Task: estimate the r2SCAN+rVV10 result for In7Te10 (space group R32).
Answer: lattice thermal conductivity along the a axis at room temperature from the Boltzmann transport equation with r2SCAN 0.51 W/m-K, b-axis lattice thermal conductivity at room temperature from the Boltzmann transport equation with r2SCAN 0.51 W/m-K, lattice thermal conductivity κL in the c direction at room temperature from the phonon BTE with the r2SCAN functional 0.68 W/m-K, thermal-conductivity-weighted median phonon mean free path at room temperature from r2SCAN BTE calculations 88.7 nm, isotopically pure average lattice thermal conductivity at room temperature (r2SCAN, BTE) 0.57 W/m-K and four-phonon scattering rate of heat-carrying phonons normalized to their total rate at room temperature (Boltzmann equation, r2SCAN functional) 21.7 %

Measurements on BiMnO3 (C2/c) find a band gap of 0.9 eV (monoclinic distorted perovskite, powder, soft X-ray emission and absorption).
Task: estimate the HSE06 result for monoclinic bismuth manganese trioxide (space group C2/c, no. 15).
Answer: calculated bandgap energy 0.38 eV

Q: What does r2SCAN+rVV10 give for the (111) surface of InSn2Br5 (space group I4/mcm)?
A: The γ_surf is 0.25 J/m².

Q: What does HSE06 give for orthorhombic CdGeAsP (space group I2_12_12_1, no. 24)?
A: The calculated direct gap Eg^dir is 1.05 eV, the theoretical density is 5.07 g/cm^3 and the decomposition energy ΔEd (compound minus competing phases) is 7 meV/atom.

Task: estimate the r2SCAN result for orthorhombic Fe4O5 (space group Cmcm, no. 63).
Answer: G-modulus 77 GPa and E 205 GPa

Task: estimate the G0W0 from r2SCAN result for hexagonal triniobium aluminide (space group P6_3/mmc, no. 194) (start: r²SCAN).
Answer: hot-electron lifetime at 2 eV (G0W0) 5.6 fs, λ_IMFP of electrons at an energy of 2 eV (G0W0) 1.9 nm, G0W0 quasiparticle lifetime of holes 2 eV below the Fermi level 3.8 fs, G0W0 hole inelastic mean free path at 2 eV 0.9 nm and λ_IMFP of electrons at an energy of 5 eV (G0W0) 0.5 nm

Q: What does r2SCAN give for trigonal BaCrReO6 (space group P312, no. 149)?
A: The largest atom-resolved magnetic moment is 2.31 μ_B, the saturation magnetic polarisation Js is 0.00 T and the energy gain of the FM state over the most stable alternative spin configuration is -6 meV per magnetic atom.

Q: What does rev-vdW-DF2 give for rhombohedral BiScS3 (space group R3c, no. 161)?
A: The total magnetic moment per atom is 0.00 μ_B/atom.